Formula	Space group	Functional	Average volume per atom [A^3/atom]	experiment
PbGd8O13	P21/m	DFT-r2SCAN	14.7	-
SnGeSi2	No. 122	r2SCAN+rVV10	23.9	-
ilmenite-type calcium stannate	-	HSEsol	13.0	volume 13.29 Å³/atom (diffraction)
K7Hg4TlTe4	No. 215	r2SCAN+rVV10	34.0	-
NiPt2Sn6	No. 71	DFT-r2SCAN	21.9	-
C51O	No. 146	HSEsol	5.6	-
CdFe16Ge7O32	Cm	r2SCAN+U	10.8	-
HfWMoC2N2H2	No. 156	r2SCAN+rVV10	9.5	-